Computed values

Compound; Symmetry; System; Functional; Remark; ΔEf [eV per atom]; experiment
PbHgSe2; R-3m; -; r²SCAN; -; -0.37; -
Li16 O1 P8 Ta2; R3̄, no. 148; -; WC; doubtful: it includes the strain energy of another functional's geometry; -0.83; -
HfSeTe; -; sheet; PBE; -; -1.10; -
HfTiZr2O8; C222; -; vdW-DF-cx; doubtful: it includes the strain energy of another functional's geometry; -3.54; -
C1 N4 Ti4 W1; Imm2, no. 44; -; r²SCAN; doubtful: it includes the strain energy of another functional's geometry; -1.40; -
TiSi2O6; C222; P2 order with 33% unlike pairs; PBE; -; -2.77; -
O8 Pb1 Ru3; C2/m, no. 12; -; WC; doubtful: it includes the strain energy of another functional's geometry; -1.03; -
S2 Se8 Sn4 W1; P3m1, no. 156; -; r²SCAN; doubtful: it includes the strain energy of another functional's geometry; -0.36; -
CoPdNi2Ge4; Pm; -; PET-OMat-S (machine-learned potential); -; -0.30; -
Al2 Co1 Pt1; P4/mmm, no. 123; -; optB86b-vdW; doubtful: it includes the strain energy of another functional's geometry; -0.77; -
Hf1 N4 Ti2 Zr1; Pmmm, no. 47; -; SevenNet-l3i5 (machine-learned potential); -; -1.71; -
SrGeP2; P3m1; -; PET-OMat-S (machine-learned potential); -; -0.16; -
Si5GeP8; Pm; -; PBE; -; 0.06; -
Ge1 Si1 Ta2; Pmmm, no. 47; -; PBE; -; -0.13; -
O4 Sn1 Zn2; Pbam, no. 55; -; r²SCAN; doubtful: it includes the strain energy of another functional's geometry; -1.74; -
Cu2NiSn; Pm; -; MACE-MPA-0 (machine-learned potential); -; -0.06; Cu2NiSn (alloy, Fm-3m): formation enthalpy -56.39 kJ/mol (298 K, tin solution drop calorimetry)